DFT results

| Formula | Space group | Case | Method | Remark | Result | expt. |
|---|---|---|---|---|---|---|
| rhombohedral TiTaC | R3m, rhombohedral | - | MACE-MPA-0 (machine-learned potential) | without LO-TO splitting | highest zone-center phonon 551 cm-1 | - |
| wurtzite ZnO | - | uniaxial strain ε = -1.5% along [0001] | PET-OMAD-S (machine-learned potential) | - | energy relative to the unstrained cell 1.256 meV/atom; uniaxial stress, positive in tension -2.175 GPa | - |
| rhombohedral ordered Mg₀.₂Zn₀.₈S | R3m, rhombohedral | - | PBE | - | hole mass (harmonic mean over directions) 0.472 m_e; shear modulus (Hill average) 28.94 GPa; Young's modulus (Hill average) 75.72 GPa; elastic constant C11 108.0 GPa; elastic constant C12 49.50 GPa | - |
| cubic ZrOS | F4̄3m, cubic | - | LDA | - | hole mass (harmonic mean over directions) 0.578 m_e | - |
| tetragonal PtFe₃ | P4/mmm, tetragonal | in the MnFe₃ lattice | PBE | - | mean Fermi velocity 2.796 10⁵ m/s; spin polarisation near the Fermi level -55.09 %; largest spin moment on one atom 2.663 μB | unstrained PtFe3 (Pm-3m): ordered moment 2.7 μB (for Fe) |
| cubic Rb₄Ca₃CdCl₁₂ | Im3̄m, cubic | - | PBEsol | - | electron effective mass 0.45 m_e | - |
| AsP | - | ultrathin sheet, biaxially strained in plane by -1.5% | PBEsol | - | energy relative to the unstrained cell 4.745 meV/atom; mean in-plane stress, positive in tension -1.327 N/m | - |
| rhombohedral YFe₃ | R3̄m, rhombohedral | uniaxial strain ε = -0.75% along [0001] | r2SCAN | - | volume 16 Å³/atom | - |
| AgAl3 | P-6m2 | - | MACE-MPA-0 (machine-learned potential) | - | formation energy 0.0 eV/atom | - |
| cubic Fe | Fm3̄m, cubic | - | PBEsol | doubtful | elastic constant C44 266.1 GPa; Poisson's ratio (Hill average) 0.253; longitudinal speed of sound in a polycrystal 7.794 km/s; transverse speed of sound in a polycrystal 4.485 km/s; elastic Debye temperature 691.6 K | Fe (Im-3m): longitudinal speed of sound 5.85 km/s (polycrystal, 293 K); Fe (bcc, Im-3m): transverse speed of sound 3.236 km/s (polycrystal); Fe (phase not stated): Debye temperature 470 K (low-temperature limit, approximate); Fe (α, bcc, Im-3m): Poisson's ratio 0.28 |
| orthorhombic K₃RbSeTe₄ | Ima2, orthorhombic | - | PBEsol+D3 | - | volume 40 Å³/atom | - |
| tetragonal Cs₂AgInCl₆ | P4/mmm, tetragonal | - | PBEsol | - | density of states within about 0.2 eV of the Fermi level 0.106 states/eV per atom | - |
| cubic LiMg₂Hg | Fm3̄m, cubic | - | r2SCAN | - | density of states within about 0.2 eV of the Fermi level 0.240 states/eV per atom; mean Fermi velocity 11.65 10⁵ m/s | - |
| orthorhombic ordered GaSb₀.₅PAs₀.₅ | Imm2, orthorhombic | - | PBEsol | - | lowest optical phonon at the zone centre (negative if imaginary) 60.50 cm⁻¹ | - |
| monoclinic AlBi₂FeO₆ | C2/m, monoclinic | - | vdW-DF-cx | - | magnetic moment 0.2 μB/atom | - |
| orthorhombic ordered Zr₀.₁₂₅Ti₀.₈₇₅Si | Amm2, orthorhombic | - | PET-OMAD-S (machine-learned potential) | - | formation energy -0.6 eV/atom | - |